We ran r2SCAN on Y6ScAlN8 (P2/m) and found that its theoretical density is 5.519 g/cm3, its mean nearest-neighbor separation is 2.355 Å, its unit cell dimension a is 5.857 Å, its unit-cell parameter b is 3.364 Å, its cell length c is 11.12 Å and its β (conventional cell) is 99.80 °.
When CuAlSSe (I212121) (+3% (010) biaxial strain) is calculated with SevenNet-l3i5 (machine-learned potential), the strain energy is 8.750 meV atom⁻¹ and the mean biaxial stress (tension positive) is 2.270 GPa.
When CsLiTeBr4Cl2 (C2) is calculated with MACE-MPA-0+D3(BJ) (machine-learned potential), the ΔEf is -1.3 eV/atom.
When HfV3CN2 (Imm2) (at the lattice parameters of HfNb3CN2) is calculated with PBEsol, the density of states within about 0.2 eV of the Fermi energy is 0.725 states/eV per atom.
We ran PBEsol on the Cr-Tl-Ga compound Cr4TlGa (P4/nmm) (remark: doubtful) and found that its ΔEf is 0.2 eV/atom.
We ran mBEEF on HfTiZr2O2 (P1) and found that its density of states within about 0.4 eV of the Fermi energy is 0.323 states/eV per atom.
When gallium oxide (Ga6O) (R-3m) is calculated with r2SCAN, the ΔEf is -0.4 eV/atom.
When CaSb4 (P21/c) is calculated with r2SCAN, the Hill-averaged shear modulus GH is 12.56 GPa, the Hill-averaged Young's modulus is 33.09 GPa, the νH is 0.317, the polycrystalline longitudinal sound velocity is 3.132 km s⁻¹ and the transverse acoustic velocity vT in polycrystalline form is 1.621 km s⁻¹.
We ran PET-OMat-S (machine-learned potential) on Ag3Ir2Co5 (P3m1) (remark: without LO-TO splitting) and found that its highest-frequency Γ mode without LO–TO splitting is 278 1/cm.
We ran rev-vdW-DF2 on TaS2 (tantalum(IV) sulfide) (Pa-3) and found that its volume is 18 Å³ per atom. Experimentally, TaS2 (Fmm2) has a volume of 35.06 Å³/atom (diffraction).
We ran SevenNet-l3i5 (machine-learned potential) on the Co-Ru-Ni compound Co7RuNi2 (P3m1) (remark: without LO-TO splitting) and found that its highest-frequency Γ mode without LO–TO splitting is 312 1/cm.
When HfTiPd2Ni2Al2 (Pmn21) is calculated with r2SCAN, the longest center-to-vertex distance in the Al coordination polyhedron is 3.094 Å.